Computed values

Task: estimate the DFT-PBE result for tetragonal DyTl intermetallic (space group P4/mmm, No. 123).
Answer: volume 27.2 Å³ per atom
Measurements on DyTl (Pm-3m) find a volume of 26.22 Å³/atom (diffraction).

Task: estimate the r2SCAN+rVV10 result for CsBaPS4 (space group Pnma).
Answer: volume 28.4 Å³ per atom

Task: estimate the DFT-PBE result for Sm2Rh7 (space group R-3m).
Answer: volume 17.6 Å³ per atom

Task: estimate the DFT-PBE result for monoclinic chromium titanium oxide (Cr2TiO6) (space group C2/c, No. 15).
Answer: density 4.17 g/cm³, energy above competing phases 63 meV/atom, cohesive energy 5.81 eV/atom and states at Fermi level 0.20 per eV per atom

Q: What does r2SCAN+U give for BaUTiO6 (space group P4/nmm)?
A: The net magnetic moment is 0.00 μB per atom.

Task: estimate the hybrid DFT (HSE06) result for AgCuGa2Te2Se2 (space group C2).
Answer: calculated least direct gap 1.19 eV

Task: estimate the HSE06+D3 result for Na2BiO2Cl (space group P-1).
Answer: calculated band gap 3.02 eV

Q: What does DFT-PBE give for trigonal zinc fluoride (ZnF2) (space group P3_121, No. 152)?
A: The density is 2.97 g/cm³, the energy above competing phases is 84 meV/atom and the cohesive energy is 3.35 eV/atom.
In experiments on ZnF2 (P42/mnm), the cohesive energy is 3.539 eV per atom. In experiments on ZnF2 (tetragonal, P42/mnm), the density is 4.95 g/cm³.

Task: estimate the r2SCAN+rVV10 result for Ba2Pd (space group P-3m1).
Answer: calculated band gap 0.00 eV

Q: What does DFT-PBE give for tetragonal ScTa4WPt2 intermetallic (space group P-4m2, No. 115)?
A: The density is 16.05 g/cm³, the energy above competing phases is 165 meV/atom, the cohesive energy is 7.38 eV/atom and the states at Fermi level is 0.54 per eV per atom.

Task: estimate the r2SCAN+U result for NiFeF6 (space group C2/c).
Answer: density 2.94 g/cm³

Task: estimate the hybrid DFT (HSE06) result for alpha-cristobalite GeO2 (space group P41212).
Answer: calculated band gap 5.45 eV
Experimentally, GeO2 (rutile, P42/mnm) has a band gap of 4.68 eV (10 K, optical absorption).

Q: What does DFT-PBEsol give for orthorhombic titanium tin sulfide (TiSnS3) (space group Pnma, No. 62)?
A: The mean linear thermal expansion at 300 K in the full quasi-harmonic approximation by PBEsol is 21.3 10⁻⁶/K and the share of the other modes' expansion at 300 K that stiffening modes cancel, by PBEsol is 3 %.

Q: What does DFT (r2SCAN) give for hexagonal magnesium cobalt nickel boride (MgCoNi2B2) (space group P6_2, No. 171)?
A: The density is 6.31 g/cm³, the energy above competing phases is -12 meV/atom, the cohesive energy is 5.03 eV/atom and the states at Fermi level is 0.32 per eV per atom.

Task: estimate the G0W0 from HSE06 result for tetragonal potassium gold hydride (KAuH3) (space group I4/mmm, No. 139) (start: HSE06).
Answer: least direct gap by G0W0 from HSE06 3.26 eV and excess of the least direct gap over the band gap by G0W0 from HSE06 0.01 eV

Q: What does DFT (r2SCAN) give for trigonal sodium manganese telluride (NaMnTe2) (space group P312, No. 149)?
A: The volume is 26.9 Å³ per atom.

Q: What does DFT (r2SCAN) give for Ba2AlRuO6 (space group Fm-3m)?
A: The volume is 12.3 Å³ per atom.

Task: estimate the DFT (r2SCAN) result for trigonal Co2Al3 intermetallic (space group P-3m1, No. 164).
Answer: bulk modulus 126 GPa

Q: What does r2SCAN+U give for cubic MoO3?
A: The shear modulus is 125 GPa and the Young's modulus is 317 GPa.

Q: What does DFT-PBEsol give for tetragonal europium molybdenum oxide (Eu2MoO6) (space group I-42m, No. 121)?
A: The energy to lift an f electron into the empty bands, in the Hubbard-I limit is 8.1 eV.

Q: What does DFT-PBE give for LaBeSi (space group P-6m2)?
A: The net magnetic moment is 0.16 μB per atom.

Q: What does r2SCAN+rVV10 give for monoclinic Ni(NH3)2Cl2 (space group Cm, No. 8)?
A: The lead of parallel spins over the best other order is -80.3 meV per magnetic atom.

Task: estimate the r2SCAN+U result for tetragonal Rb2VCl4F (space group P4/mmm, No. 123).
Answer: density 2.80 g/cm³ and energy above competing phases -19 meV/atom

Q: What does r2SCAN+rVV10 give for rhombohedral rubidium thallium antimonide (Rb2TlSb3) (space group R3m, No. 160)?
A: The volume is 36.7 Å³ per atom.

Q: What does DFT (r2SCAN) give for chalcopyrite CuAlTe2?
A: The density is 5.24 g/cm³, the energy above competing phases is -35 meV/atom and the cohesive energy is 3.43 eV/atom.
Experimentally, it has a density of 5.5 g/cm³ (chalcopyrite).

Q: What does DFT (r2SCAN) give for orthorhombic europium zirconium sulfide (EuZrS3) (space group Pnma, No. 62)?
A: The formation energy is -2.10 eV per atom.

Q: What does DFT (r2SCAN) give for tetragonal calcium magnesium beryllium nitride (CaMgBeN2) (space group P4/nmm, No. 129)?
A: The electronic permittivity by r2SCAN is 4.26.

Q: What does DFT (r2SCAN) give for tetragonal silver manganese iron sulfide (AgMn2FeS4) (space group I-42m, No. 121)?
A: The density is 3.97 g/cm³, the energy above competing phases is -4 meV/atom and the cohesive energy is 4.01 eV/atom.

Q: What does r2SCAN+rVV10 give for trigonal Ca3O(OH)4 (space group P-3m1, No. 164)?
A: The formation energy is -2.24 eV per atom.

Q: What does DFT (r2SCAN) give for Sr2Mn2NiSb4 (space group P4mm)?
A: The lead of parallel spins over the best other order is -234 meV per magnetic atom.

Task: estimate the r2SCAN+U result for orthorhombic Cs2FeO(PO4) (space group Ama2, No. 40).
Answer: density 3.91 g/cm³ and energy above competing phases 5 meV/atom

Task: estimate the an independent-particle absorption spectrum (r2SCAN, shifted to HSE06's gap) result for LiAlSeBr2 (space group C2221) (gap: HSE06, wavelength: 589, thickness: 500).
Answer: calculated height of the onset of absorption above the band gap 0.12 eV, spread of the onset of absorption between polarisations 0.21 eV, absorption coefficient at 589 nm 0.00 per μm, limiting solar efficiency of a film 500 nm thick 0.0 %, refractive index at 589 nm 1.91 and birefringence at 589 nm 0.007